{"compound": "Pd₂TiBO₅", "space_group": "P4/nmm, no. 129", "method": "r²SCAN", "computed band gap [eV]": 0.00}
{"compound": "NaGdO2", "space_group": "I41/amd", "method": "GGA-PBE", "formation energy [eV/atom]": -2.72}
{"compound": "CrB-type tantalum monoboride", "expt.": "volume = 11.21 Å³/atom (diffraction)", "method": "GGA-PBE", "V/N [Å³/atom]": 11.4}
{"compound": "NbRhIr2", "space_group": "P4/mmm", "system": "(111) surface", "method": "r²SCAN", "surface energy [J m⁻²]": 2.72}
{"compound": "BiB5O9", "space_group": "P1", "method": "r²SCAN", "average potential for lithium uptake down to 1.5 V [V]": 2.32, "Li storage capacity down to 1.5 V [mAh/g]": 293, "relative volume change upon reaction with lithium down to 1.5 V [%]": -22}
{"compound": "YCuOSe", "space_group": "P4/nmm", "method": "GGA-PBE", "formation energy [eV/atom]": -1.96}
{"compound": "Th3Pd3Sb4", "space_group": "I-43d", "method": "r²SCAN", "formation energy [eV/atom]": -1.15}
{"compound": "NaTiSe₂ (sodium titanium selenide)", "space_group": "R-3m, no. 166", "method": "r²SCAN", "formation energy [eV/atom]": -1.40}
{"compound": "intermetallic BaBi₃", "space_group": "Pm-3m, no. 221", "method": "derived from the RPA on formation and cohesion (on PBEsol's orbitals)", "energy of formation of the compound per atom of bismuth at the RPA level [eV]": -0.74}
{"compound": "tin dichloride", "space_group": "R-3, no. 148", "expt.": "SnCl2 (Pnma): cohesive energy = 3.13 eV per atom (heats of formation); SnCl2 (phase not stated): density = 3.95 g/cm³ (orthorhombic)", "method": "r²SCAN+rVV10", "mass density [g/cm³]": 2.88, "decomposition energy ΔE_d (compound minus competing phases) [meV atom⁻¹]": 64, "E_coh [eV/atom]": 3.18}
{"compound": "Li₃AuS₂ (lithium gold sulfide)", "space_group": "Ibam, no. 72", "method": "HSE", "computed smallest direct gap [eV]": 2.74}
{"compound": "SbSeI", "space_group": "C2/m", "method": "diffusion Monte Carlo on cohesion (with LDA's fixed nodes, against r²SCAN+rVV10)", "cohesive energy correction ΔE_coh from diffusion quantum Monte Carlo [eV/atom]": -0.21}